Simulation summary

Al18In17ZnP36 (Pm) by r2SCANh → calculated energy gap 0.00 eV
beta-MgMoO4 (C2/m) by r2SCAN0 → calculated energy gap 6.46 eV [lab value: optical gap = 4.97 eV (the energy at which the edge's Urbach tails converge, from 100 to 500 K, by optical absorption, on a single crystal)]
PbGeSe2 (Pmc21) by HSE06 hybrid DFT → calculated energy gap 0.68 eV
Mn5Ni8Sn3 (R-3m) by r2SCAN meta-GGA → calculated energy gap 0.00 eV
BiCd4O(BO3)3 (Cm) by r2SCAN meta-GGA → calculated energy gap 2.72 eV
TlAgTi4(PO4)6 (R-3) by DD-r2SCANH with spin-orbit coupling → calculated energy gap 5.02 eV
pseudobrookite TiGa2O5 by TASK → calculated energy gap 3.86 eV
Ru2Sr4O9 (P321) by HSE06 hybrid DFT → calculated energy gap 2.74 eV